{"formula": "zinc blende Al₀.₇₅Sc₀.₂₅N doped with 12.5% La on the cation sites", "case": "zero stress, one Al₃₀Sc₁₂La₆N₄₈ special quasirandom structure (SQS)", "xc": "DFT-LDA", "remark": "not checked against measurements", "lattice constant a [Å]": 4.587}
{"formula": "polar orthorhombic (Pca21) HfO₂ with Ce on 6.25% of the cation sites", "case": "film orientation (001), +1% biaxial strain, Hf₃₀Ce₂O₆₄ simulation cell, one quasi-random structure", "xc": "GGA-PBEsol", "remark": "not checked against measurements", "lattice constant a [Å]": 5.300, "lattice constant b [Å]": 5.096, "lattice constant c [Å]": 5.038}
{"formula": "wurtzite ZnO containing 8.33 at.% strontium relative to total cations", "case": "zero stress, one Zn₄₄Sr₄O₄₈ special quasirandom structure (SQS)", "xc": "DFT-LDA", "remark": "not checked against measurements", "lattice constant a [Å]": 3.247, "lattice constant c [Å]": 5.195}
{"formula": "zinc blende Al₀.₈₃Sc₀.₁₇N doped with 16.7% Gd on the cation sites", "case": "zero stress, one Al₃₂Sc₈Gd₈N₄₈ special quasirandom structure (SQS)", "xc": "r2SCAN+rVV10", "remark": "not checked against measurements", "lattice constant a [Å]": 4.603}
{"formula": "layered hexagonal (held flat) AlN with Ti on 4.17% of the cation sites and C on 4.17% of the anion sites", "case": "stress-free, one quasi-random Al46Ti2C2N46 cell", "xc": "r²SCAN", "remark": "not checked against measurements", "lattice constant a [Å]": 3.305, "lattice constant c [Å]": 4.163}
{"formula": "titanium monoboride (TiB)", "sg": "Pnma", "case": "cell edges ordered b < c < a", "xc": "r²SCAN", "lattice constant a [Å]": 6.102, "lattice constant b [Å]": 3.047, "lattice constant c [Å]": 4.557, "expt.": "a = 6.12, b = 3.06, c = 4.56 Å (diffraction, on the paper's own axes)"}
{"formula": "orthorhombic (oIII, Pca2_1) ZrO₂ with 3.12% of its oxygen sites left vacant without charge compensation", "case": "(001)-oriented layer strained +2% along both in-plane axes, Zr₃₂O₆₂ cell", "xc": "r²SCAN", "remark": "not checked against measurements", "lattice constant a [Å]": 5.388, "lattice constant b [Å]": 5.175, "lattice constant c [Å]": 5.021}
{"formula": "wurtzite ZnO with Na on 4.17% of the cation sites and Al on 4.17% of the cation sites", "case": "stress-free, one quasi-random Zn44Na2Al2O48 cell", "xc": "r2SCAN+rVV10", "remark": "not checked against measurements", "lattice constant a [Å]": 3.229, "lattice constant c [Å]": 5.198}
{"formula": "molybdenum phosphide (MoP)", "sg": "P-6m2", "case": "WC-type", "xc": "GGA-PBEsol", "lattice constant a [Å]": 3.207, "lattice constant c [Å]": 3.175, "expt.": "a = 3.223, c = 3.191 Å (WC type)"}
{"formula": "ZB AlN containing 16.7% zinc and 8.33% vanadium (cation basis)", "case": "zero stress, one Al₃₆Zn₈V₄N₄₈ special quasirandom structure (SQS)", "xc": "r2SCAN+rVV10", "remark": "not checked against measurements", "lattice constant a [Å]": 4.409}
{"formula": "wurtzite AlN with Gd on 33.3% of the cation sites", "case": "(0001) film at +3% biaxial strain, one quasi-random Al32Gd16N48 cell", "xc": "DFT-LDA", "remark": "not checked against measurements", "lattice constant a [Å]": 3.427, "lattice constant c [Å]": 5.012}
{"formula": "NiPt₂Ge", "sg": "Fmmm", "case": "a is the shortest and c the longest lattice vector", "xc": "r²SCAN", "lattice constant a [Å]": 7.363, "lattice constant b [Å]": 7.684, "lattice constant c [Å]": 7.845}
{"formula": "perovskite-phase SrTiO₃ with Ba occupying 4 of the Sr sites in 8 formula units", "case": "one quasi-random cell, (001) film at -3% biaxial strain, space group P42mc, pseudocubic axes a ≤ b", "xc": "GGA-PBEsol", "remark": "not checked against measurements; for one orientation of the dopants", "lattice constant a [Å]": 3.823, "lattice constant b [Å]": 3.823, "lattice constant c [Å]": 4.159, "volume per formula unit [Å³]": 60.78, "mean bond angle at the anions that join octahedra [degrees]": 168.8}
{"formula": "polar Pca2₁ phase of Hf₀.₅Zr₀.₅O₂ with 12.5 cat.% La and compensating vacancies on 3.12% of O sites", "case": "zero stress, one Hf₁₄Zr₁₄La₄O₆₂ special quasirandom structure (SQS)", "xc": "r2SCAN+rVV10", "remark": "not checked against measurements", "lattice constant a [Å]": 5.287, "lattice constant b [Å]": 5.112, "lattice constant c [Å]": 5.160}
{"formula": "polar Pca2₁ phase of Hf₀.₅Zr₀.₅O₂ with 12.5 cat.% Gd and compensating vacancies on 3.12% of O sites", "case": "zero stress, one Hf₁₄Zr₁₄Gd₄O₆₂ special quasirandom structure (SQS)", "xc": "r²SCAN", "remark": "not checked against measurements", "lattice constant a [Å]": 5.285, "lattice constant b [Å]": 5.098, "lattice constant c [Å]": 5.150}
{"formula": "zinc blende ZnO doped with 4.17% Be on the cation sites", "case": "zero stress, one Zn₄₆Be₂O₄₈ special quasirandom structure (SQS)", "xc": "DFT-LDA", "remark": "not checked against measurements", "lattice constant a [Å]": 4.458}